DFT results

According to GGA-PBEsol, Ir6ScBaSi4 (P6/mmm) has a cell volume per atom of 16.4 Å^3/atom.
According to PET-OMAD-S (machine-learned potential), zinc-blende cadmium(II) selenide (F-43m) has a cell volume per atom of 28.1 Å^3/atom. In the lab, CdSe (P63mc) shows a volume of 28.05 Å³/atom (diffraction).
According to SevenNet-0 (machine-learned potential), Zn3SeTe2 (I-4m2) has a cell volume per atom of 27.5 Å^3/atom.
At the GGA-PBE level, CuCoHf4 (C2/m) (+1.5% axial strain in the [010] direction) shows a cell volume per atom of 18.4 Å^3/atom.